First-principles data

[r2SCAN+U] TaCrMn2O6 (No. 146): formation energy = -2.55 eV per atom
[r2SCAN+U] AlFeMnO4 (No. 74): formation energy = -2.32 eV per atom
[r²SCAN] RuPdBaO5 (No. 63): formation energy = -1.53 eV per atom
[r²SCAN] Eu3Ga2P4 (C2/c): formation energy = -1.06 eV per atom
[r²SCAN] NiZnS2 (No. 7): formation energy = -0.64 eV per atom
[r²SCAN] Hf2Sn3O10 (C2/m): formation energy = -2.57 eV per atom
[GGA-PBE] Ni4Nb5P4 (No. 87): formation energy = -0.88 eV per atom
[r²SCAN] Th4Ce4La3 (No. 139): formation energy = 0.05 eV per atom
[r²SCAN] ScZr6In (P-6m2): formation energy = -0.12 eV per atom
[r²SCAN] Cr2Pb6O9 (No. 155): formation energy = -1.24 eV per atom
[r²SCAN] scheelite-type ReRbO4: formation energy = -2.05 eV per atom [experiment: formation enthalpy -1102.9 kJ/mol (298 K)]
[r2SCAN+U] RbFeO8S2 (No. 10): formation energy = -1.35 eV per atom
[r²SCAN] Ni3LuB2 (No. 191): formation energy = -0.50 eV per atom
[r²SCAN] Ca7Na (No. 225): formation energy = 0.04 eV per atom
[optB86b-vdW] ZrBr2 (R3m): formation energy = -1.37 eV per atom [experiment: ZrBr2 (phase not stated): formation enthalpy -418 kJ/mol, or -1.44 eV/atom]
[GGA-PBE] C14 Laves phase TiFe2 (P63/mmc): formation energy = -0.29 eV per atom [experiment: formation enthalpy -81.6 kJ/mol, or -0.282 eV per atom (at 298 K, by solution calorimetry)]